When wurtzite aluminum nitride is calculated with HSE06+D3, the electronic contribution to the dielectric constant is 4.11. In experiments on it, the electronic permittivity is 4.6.

When Ni3Sn4 (space group C2/m) is calculated with PBEsol, the E_form is -0.28 eV per atom. In experiments on it, the formation enthalpy is -168 kJ/mol (solution calorimetry in liquid tin).

We ran LAK on TiAu2 (space group I4/mmm) and found that its E_form is -0.36 eV per atom.

When C15b ZrNi5 is calculated with PBE0, the lattice constant a is 6.686 angstrom. Experimentally, it has a = 6.71 Å (powder X-ray diffraction).

We ran HSE06 on FeSi-type osmium monosilicide and found that its mean atomic volume is 13.3 Å^3/atom. When it is measured, the volume is 13.22 Å³/atom (diffraction).

We ran PBE on LaNi12B6 (space group Cmc2_1) and found that its total magnetic moment per atom is 0.00 Bohr magnetons per atom.

We ran r2SCAN+rVV10 on titanite-type CaSi2O5 (space group C2/c) and found that its E_form is -3.19 eV per atom. Experimentally, CaSi2O5 (P-1) has a formation enthalpy of -2483 kJ/mol (by high-temperature oxide melt calorimetry).

We ran vdW-DF-cx on α-strontium metatantalate and found that its lattice constant a is 11.033 angstrom, its lattice parameter b is 7.635 angstrom and its c is 5.605 angstrom. Experiment gives it a = 11.013, b = 7.632, c = 5.621 Å (diffraction, on the paper's own axes).

When natisite-type Li2TiGeO5 is calculated with r2SCAN+D3, the calculated direct band gap is 4.38 eV.

We ran B3LYP on manganese(II) sulfate (space group Cmcm) and found that its E_form is -1.70 eV per atom. In experiments on it, the formation enthalpy is -1063 kJ/mol, or -1.836 eV/atom (orthorhombic, 298 K).

We ran PBEsol on scandium fluoride (space group Pm-3m) and found that its shear modulus of a randomly oriented polycrystal is 42.9 GPa, its E_iso is 112 GPa, its isotropic transverse contraction ratio is 0.307, its elastic stiffness coefficient c11 is 253 GPa, its elastic stiffness coefficient c12 is 18.3 GPa and its elastic stiffness coefficient c13 is 18.3 GPa.

We ran vdW-DF-cx on polydymite (trinickel tetrasulfide) and found that its lattice constant a is 9.353 angstrom. Experimentally, it has a = 9.47 Å (cF56).